First-principles data

At the PBEsol+DMFT level, LiNbCoAl (P42/mmc) shows a maximum dynamically screened moment of a d shell in the paramagnetic state of 0.383 Bohr magnetons, a largest instantaneous d-electron local moment of 1.768 Bohr magnetons and a m*/m_band of 1.541. At the PET-OMat-S (machine-learned potential) level, ScCo3B2 (No. 191) shows a mean atomic volume of 10.2 Å³ per atom. Measurements on it find a volume of 10.27 Å³/atom (diffraction).